Sc5SnTe5 (space group C2/m) by r2SCAN+rVV10 => formation energy -1.30 eV per atom
Sr2MnO4 (space group #139), temperature: 300 by Boltzmann equation in r2SCAN (remark: without scattering by spins) => mean lattice thermal conductivity at 300 K by the Boltzmann equation in r2SCAN 10.64 W/(m K), lattice thermal conductivity in its worst direction at 300 K by the Boltzmann equation in r2SCAN 7.84 W/(m K), ratio of the best direction's lattice thermal conductivity to the worst's at 300 K by the Boltzmann equation in r2SCAN 1.54
chalcopyrite ZnSiAs2 by r2SCAN meta-GGA => calculated band gap 1.42 eV; vs experiment: band gap 1.7 eV
HgCd2O3 (space group #166), Co interstitial (Co(i)) by r2SCAN meta-GGA => volume that one added Co atom takes up 16.3 Å³, change of the cell's net moment with one Co atom added 2.12 μB
InGaGeS(012) surface (space group #24) by r2SCAN meta-GGA => surface energy 0.62 J/m²
SrCu5Al7 (space group Imm2) by r2SCAN meta-GGA => spin polarisation of the current, negative for the minority spin 0.00 %, lowest plasma frequency of any direction 4.67 eV, highest plasma frequency of any direction 5.66 eV, resistivity times mean free path 15.9 10⁻¹⁶ Ω m², resistivity times mean free path, along the best axis 13.0 10⁻¹⁶ Ω m², resistivity times mean free path, along the worst axis 18.4 10⁻¹⁶ Ω m²
NbGe (space group #198) by r2SCAN meta-GGA => density 8.12 g/cm³, energy above competing phases 69 meV/atom, cohesive energy 5.54 eV/atom, states at Fermi level 0.38 per eV per atom
AlGeO3 (space group P-31m) by HSE06 with spin-orbit coupling where it matters, at 300 K => density-of-states mass of the holes in HSE06 0.90 mₑ
La2O3 (space group #148) by r2SCAN meta-GGA => volume 18.5 Å³ per atom; vs experiment: La2O3 (Ia-3): volume 18.62 Å³/atom (diffraction)
AgCd2AlTe4 (space group #121), neutral vacant Cd site (Va(Cd)), cadmium chemical potential at its upper limit by r2SCAN+rVV10 => formation energy 2.46 eV
Sr2NiMoO6 (space group #87) by r2SCAN+U+rVV10, without spin-orbit coupling, at 300 K => density-of-states mass of the electrons 5.77 mₑ, density-of-states mass of the holes 5.61 mₑ
KAlTe2 (space group #140) by r2SCAN+rVV10 => density 4.21 g/cm³, cohesive energy 3.37 eV/atom
La2InN (space group #63) by r2SCAN meta-GGA => density 6.92 g/cm³, energy above competing phases 45 meV/atom, cohesive energy 4.83 eV/atom, states at Fermi level 0.56 per eV per atom
Zr2Se2S(010) surface (space group #12) by r2SCAN meta-GGA => work function 4.27 eV
β-Ag2Te by r2SCAN+rVV10 => formation energy -0.08 eV per atom; vs experiment: formation enthalpy -37.22 kJ/mol (tabulated standard enthalpy of formation)
alpha-Ga2O3(0001) surface (space group #167) by HSE06, as a correction to r2SCAN+rVV10 => ionisation energy by HSE06 7.75 eV, electron affinity by HSE06 3.05 eV; vs experiment: Ga2O3 (C2/m): electron affinity 4 eV (approximate)
V2SiC (space group #194), face: (0 0 1), rich: Si by r2SCAN meta-GGA => surface energy of the lowest termination of (001) at the Si-rich limit 2.88 J/m²
Tl4TeCl2 (space group I-42d) by HSE06 hybrid DFT => calculated least direct gap 1.72 eV, calculated band gap with spin-orbit coupling 1.17 eV
Ni2CoSe4(20-1) surface (space group #12) by r2SCAN meta-GGA => adsorption energy of COOH by r2SCAN -0.20 eV, adsorption energy of HCOO by r2SCAN -0.54 eV, adsorption energy of COOH less that of HCOO by r2SCAN 0.348 eV
La16Ga16O47Se (space group #5) by HSE06 hybrid DFT => calculated band gap 4.33 eV
Mn5Si3 (space group #193) by DFT (PBEsol) => density 6.75 g/cm³, energy above competing phases 59 meV/atom, states at Fermi level 1.19 per eV per atom; vs experiment: density 6.01 g/cm³ (hexagonal)
Ca3Pt2 (space group #148) by r2SCAN meta-GGA => density 6.78 g/cm³, energy above competing phases -17 meV/atom, cohesive energy 4.43 eV/atom, states at Fermi level 0.38 per eV per atom
BiSe2 (space group #166) by r2SCAN+D4 => barrier to sliding 4.53 meV/Å², barrier to sliding, at the harder gap if there are two 4.53 meV/Å²
Zr4Cu2O (space group #227) by r2SCAN+rVV10 => formation energy -1.00 eV per atom
Cu16Hg7ReSi8Te24S8 (space group Cm) by r2SCAN+rVV10 => magnetic moment 0.00 μB per atom
Ba8Mn8O23 (space group #38) by r2SCAN+U => largest atomic moment 3.15 μB, magnetisation 0.00 T, lead of parallel spins over the best other order -70 meV per magnetic atom
CaGa2 (space group #194) by DFT (PBEsol) => bulk modulus 55 GPa
Ge4Se9(010) surface (space group #29) by r2SCAN+rVV10 => surface energy 0.41 J/m²
MgZnSe2 (space group P-4m2), Sn on Se's site by r2SCAN+rVV10, against HSE06's band edges => defect's donor level, below the conduction-band bottom 1.63 eV, defect's acceptor level, above the valence-band top 2.02 eV, defect's deepest level, from the nearer band edge 1.31 eV
Hf20RhAg3Sn12 (space group #162) by r2SCAN meta-GGA => volume 20.9 Å³ per atom
Ti3Co2Ga3 (space group #189) by r2SCAN meta-GGA => magnetic moment 0.00 μB per atom
MnFeB2 (space group #26), elements: metals by r2SCAN meta-GGA => energy of the cheapest swap of two unlike atoms 0.07 eV